Formula  Symmetry  System  Functional  Remark  Result  observed
scheelite calcium tungsten oxide  -  +3% biaxial strain in the (100) plane, other dimensions held  hybrid DFT (HSE06)  -  calculated lowest direct bandgap 5.596 eV  -
CsMg2Cd2As3  P-4m2  -  DFT (r2SCAN)  -  calculated lowest direct bandgap 1.240 eV  -
rhombohedral LaFCl2  R3m, No. 160  +1.5% uniaxial strain along [1-100], other dimensions held  HSE06+D3  doubtful: two programs disagree under rev-vdW-DF2  calculated lowest direct bandgap 6.180 eV  -
rhombohedral PbHfZn2O6  R3, No. 146  on the lattice of Zn2HfSnO6  hybrid DFT (HSE06)  -  calculated lowest direct bandgap 2.739 eV  -
orthorhombic Ag2AsOF5  Imm2, No. 44  -  LAK  -  calculated lowest direct bandgap 1.848 eV  -
Ti2SnPtS8  P2/m  -0.5% biaxial strain in the (001) plane  HSE06+D3(BJ)  -  calculated lowest direct bandgap 1.321 eV  -
rhombohedral SnZrTiS6  R3, No. 146  on the lattice of TiVSnS6  hybrid DFT (HSE06)  -  calculated lowest direct bandgap 1.631 eV  -
trigonal PoBiBr  P3m1, No. 156  +1% uniaxial strain along [11-20]  r2SCAN+D3(BJ)  -  calculated lowest direct bandgap 0.945 eV  -
trigonal Cd5BeTe6  P3m1, No. 156  +2.4% biaxial strain in the (11-20) plane  PBE0-1/3  -  calculated lowest direct bandgap 2.559 eV  -
cubic Hg4P6N12S  I-43m, No. 217  -  evGW0@r2SCAN  -  calculated lowest direct bandgap 3.539 eV  -
Cu4PbSiS4Se2  Cm  -3.6% biaxial strain in the (001) plane, other dimensions held  HISS  doubtful  calculated lowest direct bandgap 0.369 eV  -
tetragonal Pb2SeS  P4/mmm, No. 123  -  hybrid DFT (HSE06)  -  calculated lowest direct bandgap 0.694 eV  PbS0.5Se0.5 (alloy, Fm-3m): band gap 0.33 eV (300 K)
zinc blende magnesium telluride  -  at 3 GPa  GLLB-SC  -  calculated lowest direct bandgap 4.941 eV  MgTe (F-43m) at ambient pressure: band gap 3.5 eV (quoted in the Experimental column of Table 1)
Cu4P3S4  P-1  -2.4% biaxial strain in the (001) plane, other dimensions held  B1WC  -  calculated lowest direct bandgap 2.270 eV  -
C10H6Te2  P-1  -  HSE06+D3  -  calculated lowest direct bandgap 2.908 eV; hole effective mass mh* harmonically averaged over directions 2.233 m₀  -
beta-tellurium(VI) oxide  -  -2.4% uniaxial strain along [0001], other dimensions held  TPSSh  -  calculated lowest direct bandgap 2.784 eV  -